First-principles data

Within transition-state theory on r2SCAN+rVV10, a single Mo adatom on Ru(0001) under 1.5% of biaxial tension (remark: not checked against measurements) is found to have a hop frequency per pathway in the easiest direction at 25 °C of 370 s⁻¹, a hop frequency per pathway in the easiest direction at 100 °C of 36000 s⁻¹, a hop frequency per pathway in the easiest direction at 250 °C of 6.7e+06 s⁻¹ and a hop frequency per pathway in the easiest direction at 400 °C of 1.2e+08 s⁻¹.
Within G0W0 from r2SCAN + r2SCAN+rVV10 relaxation energies, the point defect As_i in InP (remark: a lower state may be missing; a charge may not be stable; an unsure finite-size correction; the guest may have taken a host atom's site; not converged with the cell's size; not checked against measurements) is found to have an ε(3+/2+) − Ev of 0.24 eV.
an isolated pair of neutral Ar and Au atoms (lowest electronic state found, relative to the separate atoms) was studied in scalar-relativistic Hartree-Fock (remark: not checked against measurements), where its pair potential V(r) at r = 2.2 Å equals 1.744 eV, its pair potential V(r) at r = 2.4 Å equals 1.014 eV, its pair potential V(r) at r = 2.6 Å equals 0.611 eV, its pair potential V(r) at r = 2.8 Å equals 0.374 eV and its pair potential V(r) at r = 3 Å equals 0.229 eV.
the gas-phase reaction Hf(OMe)3(OEt) → HfH(OMe)3 + MeCHO was studied in r2SCAN-D4//PBE0-D3(BJ) (remark: not checked against measurements), where its molar enthalpy of reaction, Δ_rH_m, at 298 K equals 225.5 kJ/mol.
Ba on Sn's site in rutile SnO2 (space group P42/mnm) was studied in r2SCAN meta-GGA, where its distance between Ba and its nearest neighbor O in the -2 charge state equals 2.38 Å and its distance of the Ba atom from the lattice site, charge -2 equals 0.46 Å.
gaseous ReO(NH2)⁺ (cation of: amidooxorhenium) was studied in ωB97M-V//ωB97X-D3(BJ), where its multiplicity of the most stable spin state equals 4.
dissociative electron capture by gaseous PtOF to give PtF + O⁻ was studied in r2SCAN-D4//ωB97X-D3(BJ) (remark: not checked against measurements; a ground state's spin is unsure), where its 0 K thermochemical threshold energy equals 3.43 eV.
Within r2SCAN+rVV10, the reaction [C5H9O2]* + MoCl5 → Cl* + [C5H9O2]MoCl4 at a full inhibitor layer of pivalic acid (bound by tBuCOOH + OH* → C5H9O2* + H2O; 2.8 per nm²), less one molecule per cell, on amorphous SiO2 with 4.1×10¹⁴ OH/cm² (1.45 nm² surface unit cell) (remark: an unconfirmed saddle; one patch of a glass that a learned potential made; the slab has a lower form) is found to have a Bader partial charge on the reacting Si atom in the transition-state structure of 3.34 e, a Bader partial charge on the reacting O atom in the transition-state structure of -1.37 e, a Bader partial charge on the reacting Mo atom in the transition-state structure of 2.10 e and a Bader partial charge on the reacting Cl atom in the transition-state structure of -0.49 e.
Within r2SCAN meta-GGA, ordinary Hf–O bond in the vicinity of the interface of amorphous HfO2 on amorphous In3GaZn2O8 (1.7 Å into the amorphous HfO2 from interface 1, total charge 0, reaction: among the atoms of Hf-O + H2, a step that breaks Zn-O and H-H and forms In-H, Zn-O and O-H) (remark: one path at one site in one model; a more direct path may be much lower; not checked against measurements) is found to have a forward reaction barrier of 0.36 eV and an energy of the transition state relative to the final state of 0.47 eV.
The reaction O-H* + SiMe3(NHSiMe3) → O-SiMe3* + SiMe3(NH2) (SiMe3(NHSiMe3) = hexamethyldisilazane) on amorphous HfO2 with 6.7×10¹⁴ OH/cm² (supercell area 1.19 nm², p_gas = 10 Pa) was studied in transition-state theory on HSE06-D3(BJ)//r2SCAN+rVV10 (remark: r2SCAN+rVV10 missed its lab check on sticking probabilities; a lower path may exist; one patch of a glass that a learned potential made), where its activation energy for reaction out of the adsorbed state from the Arrhenius equation at 250 °C equals 1.10 eV, its lg(k/s⁻¹) for the reaction starting from the adsorbed state, 250 °C equals 0.9, its lg(k_rev/s⁻¹), T = 250 °C equals -2.4 and its log10 of the reactive sticking coefficient at 250 °C equals -6.2.
Within HSE06 hybrid DFT, the point defect S_O in ZnGaInO4 (space group No. 10) (cation-ordered model, O sublattice site surrounded by 1 Ga + 3 In at 2.15 Å on average, spin moment 1 μB at charge +5 and 0 μB at charge +4, higher-energy local minimum at charge +4) (remark: it has rearranged away from the named sites; one charge is never the lowest (negative U); an unsure charge correction; such values missed their lab check) is found to have a free-to-bound emission linewidth at 0 K (electron capture in charge state +5) of 0.63 eV.
Within rev-vdW-DF2, MoBr3(a) → MoBr2(a) + Br(a) on the Si-terminated (112) face of the tetragonal polymorph of MoSi2 (remark: this method missed its lab check) is found to have an energy barrier for the surface reaction from the adsorbed initial state of 0.08 eV.
Within optB88-vdW//rev-vdW-DF2, the reaction Al(N(CH3)2)(Cp)* → Al(N(CH3)2)* + (Cp)* on Al-terminated RuAl(100) (remark: the same calculation in rev-vdW-DF2 missed its lab check) is found to have an energy barrier for the surface reaction from the adsorbed initial state of 0.49 eV.
Within r2SCAN meta-GGA, an In atom (bonded to 5 O; 3.82 Å from the defect) at an O vacancy holding one H (charge -1; as H on metal; the missing O was bonded to 2 In and 2 Zn; nearest metals Zn at 1.8 Å, Zn at 1.9 Å, In at 2.1 Å, In at 2.5 Å and Zn at 3.6 Å) in a-InGaZnO (In:Ga:Zn = 4:2:3) (remark: such values missed their lab check, which had only other elements; a learned potential made the glass; it may ionize in a larger cell; metals trap two of the electrons, and in HSE06 such forms are almost never as stable as charge +1) is found to have an indium-115 quadrupolar coupling C_Q of 221 MHz and a quadrupole asymmetry parameter η of 0.45.
Within rev-vdW-DF2, single K atom on freestanding 1H-TaS2 monolayer with an S divacancy formed by removing the top and bottom S atoms of one column (at its final position after adsorption) is found to have a K Bader charge of 0.87 e, a local magnetic moment on the K atom from Hirshfeld partitioning of 0.00 Bohr magnetons, a net magnetic moment (spin) of 0 Bohr magnetons and a closest K–Ta distance of 3.78 Å.
Within r2SCAN meta-GGA, Na on Zn's site next to interstitial H in wurtzite ZnO (space group P63mc) (charge 0, Cs symmetry, local vibrational mode: the 4th highest of 4, mostly of atoms other than the defect's H, in a phonon gap) (remark: its lab check passed, but had no case like this) is found to have a deuterium isotopic shift Δν in the harmonic approximation (D substituted for the defect H) of -6.1 cm^-1, a harmonic frequency ratio r = ω(H)/ω(D) for deuterium substitution of the defect's hydrogen of 1.019 and a change in harmonic vibrational frequency on ¹⁸O labelling of one ¹⁶O lying 0.97 Å from the H of the defect of -11.7 cm^-1.
amorphous solid W72Si18N10 (melt-quench model, fixed atomic positions) was studied in LDA + Kubo-Greenwood on PBEsol geometries (remark: the same calculation in r2SCAN missed its lab check on glasses; a learned potential made the glass), where its resistivity at 0 K equals 154 μΩ·cm.
Within B2GP-PLYP-D3(BJ)//ωB97X-D3(BJ), the gas-phase dissociation Nb(NtBu) → Nb + NtBu (remark: not checked against measurements) is found to have a bond dissociation energy D_0 of 5.59 eV.
Within r2SCAN meta-GGA, Os3MgB4 (space group No. 63) (lattice constants a < c < b) is found to have a lattice parameter along the a axis of 2.910 Å, a b lattice parameter of 11.854 Å and a c-axis lattice parameter of 9.739 Å. When Os3MgB4 (Cmcm) is measured, a = 2.913, b = 11.859, c = 9.758 Å (diffraction, on the paper's own axes).
The V_O–V_O complex in sapphire (Al2O3) (lowest-energy configuration for each charge state) was studied in r2SCAN meta-GGA (remark: the supercell may bias an open shell's anisotropy; not checked against measurements), where its lowest principal elastic dipole moment at charge +1 and EF = Ev (positive sign: defect expands the lattice) equals -5.3 eV, its intermediate principal value of the elastic dipole tensor (positive = expansive) for charge state +1, Fermi level at the VBM equals -1.9 eV and its elastic dipole tensor, max. principal value (q = +1, EF at VBM, > 0 for expansion) equals 6.9 eV.
Within B2GP-PLYP-D3(BJ)//ωB97X-D3(BJ), the gas-phase dissociation ZnH(SiH3) → ZnH + SiH3 (remark: not checked against measurements) is found to have a bond dissociation energy D_0 of 2.89 eV.
Within r2SCAN+rVV10, a Cl atom (in Cl2W; bonded to W) of reacted WCl5 (split into Cl2W (on Co and Si), 2 × Cl (on Si) and Cl (on Co and Si)) on pristine CoSi2(111) terminated by a complete Si–Co–Si triple layer (surface coverage 0.91 nm⁻²) (remark: other products may be lower) is found to have a Cl–W bond length of 2.28 Å and a vertical offset Δz from the highest non-H atom of the pre-adsorption surface of 3.1 Å.
CH3CH2CHC adsorbed on Si-terminated tetragonal WSi2(112) was studied in RPBE//rev-vdW-DF2 (remark: the same calculation in rev-vdW-DF2 missed its lab check), where its formation energy relative to CH4(g) and H2(g) equals 4.45 eV.
A vacancy of O next to interstitial H in HfSiO4 (space group I41/amd) (charge -1, C1 symmetry, local vibrational mode: the 2nd highest of 2) was studied in r2SCAN meta-GGA (remark: may lie within the host's longitudinal optical band), where its harm. freq. equals 1174 cm^-1 and its harmonic LVM frequency with one ¹⁶O located 2.17 Å from the defect H replaced by ¹⁸O equals 1168 cm^-1.
The point defect Mn_i in Ta (space group No. 229) was studied in RPBE on r2SCAN geometries (remark: not checked against measurements), where its impurity formation energy of Mn with μ_Mn = E_bulk(Mn) equals 2.90 eV.
the aqueous conversion of [Hf(C2H5NO2)(OH)4(H2O)] (distorted octahedral, singlet, ligand bound by 1 carboxyl O, protonated at amine N) to [Hf(C2H4NO2)(OH)3(H2O)2] (pentagonal bipyramidal, singlet, ligand bound by 1 amine N and 1 carboxyl O) (balanced by liquid water; ligand, in any protonation state: glycinate) was studied in LC-ωPBE-D3(BJ)/SMD//B3LYP-D4 with no outer waters (remark: not checked against measurements), where its ΔG⦵ at 25 °C equals 6.2 kJ/mol.
the [Sb(C3H2O4)(OH)2(H2O)]⁻ anion in water (seesaw, singlet, ligand bound by 1 carboxyl O; ligand, in any protonation state: malonate) was studied in B3LYP-D4/C-PCM with no outer waters, where its distance from the most positive H to its bonded O atom equals 0.970 Å, its zero point energy EZP equals 271.0 kJ/mol and its number of atoms coordinated to Sb equals 4.
Within r2SCAN-D4/SMD//B3LYP-D4, the hydrolysis of the Si–C bond of SiF3-CH3 (a low-k organosilicate cluster model) in aqueous solution (3 additional explicit water molecules, pure water, associative mechanism) (remark: this method missed its lab check) is found to have a G_rel of the reactant complex (RC) at 25 °C, with the infinitely separated reactants set to zero of 20.6 kJ/mol, a free energy of the Si–O bond-forming transition state TS1 relative to the isolated reactants at 25 °C of 32.1 kJ/mol, a free energy of the adduct intermediate relative to the isolated reactants at 25 °C of 28.5 kJ/mol, a ΔG(TS2) vs. separated reactants (Si–C scission, 2 H transfers, 25 °C) of 134.0 kJ/mol and a relative free energy of the product complex (PC) at 25 °C, with the sum of the isolated reactants set to zero of -66.1 kJ/mol.
The recoil ejection of SiF from the surface of surface formed when 1.7 F atoms per nm² are added to clean Si(100) with p(2×2) dimer buckling (single 8.285 eV recoil event, entire SiF fragment knocked perpendicularly away from the surface, initially held by 3 Si–Si bonds with its Si atom 1.51 Å lower than the highest atom, lateral cell area 1.18 nm², 0 K) was studied in r2SCAN molecular dynamics, where its magnetic moment summed over the atomic spheres of the SiF at 99.76 fs equals 0.22 Bohr magnetons and its magnetic moment summed over the atomic spheres of the SiF at 122.62 fs equals 0.26 Bohr magnetons.
Within ωB97M-V//ωB97X-D3(BJ), the gas-phase dissociative ionization e⁻ + Mg(SiH3)2 → Mg(SiH3) + SiH3⁺ + 2 e⁻ (remark: not checked against measurements) is found to have a 0 K thermochemical threshold energy of 10.53 eV.
The etch step (*N)Si(OH)3 + H2O(g) → *NH + Si(OH)4(g) (H2O breaking the last Si-N back bond; once the site has reacted with 2 H2O) on amorphous Si3N4 substrate covered with NH2 at 4.3 per nm² and NH at 4.3 per nm² (four-coordinate Si site, Si-O = 1.62/1.64/1.64 Å and Si-N = 1.75 Å in the initial state, 1.75 Å bond dissociates, 1.16 nm² periodic cell) was studied in r2SCAN+rVV10 (remark: one patch of a glass that a learned potential made; one site of one small amorphous model; the surface is metastable, as it has a lower form), where its Hirshfeld charge of the reacting N in the TS equals -0.32 e, its Hirshfeld charge of the reacting O in the TS equals -0.18 e and its Hirshfeld charge of the reacting H in the TS equals 0.09 e.
Within RPBE on rescaled r2SCAN geometries, a freestanding 0.74 nm thick membrane with (111) surface orientation, made of AlNi (space group No. 221) (9 atomic layers, Al-terminated on both sides, ordered Cl adlayer of 7.1 atoms/nm² on the top surface, T = 300 K, transport along [1-21]) (remark: not checked against measurements) is found to have a ballistic conductance per unit width for a Fermi level shift of -0.2 eV of 7.29 G₀/nm, a ballistic conductance per unit width for a Fermi level shift of -0.1 eV of 8.12 G₀/nm, a ballistic conductance per unit width for a Fermi level shift of +0.1 eV of 10.2 G₀/nm and a ballistic conductance per unit width for a Fermi level shift of +0.2 eV of 10.3 G₀/nm.